Simulation summary

## InCa₂N (Cmcm, no. 63)
DFT (r2SCAN) results
computed bandgap energy: 0.0 eV
measured: band gap = 0 eV (a metal, no gap)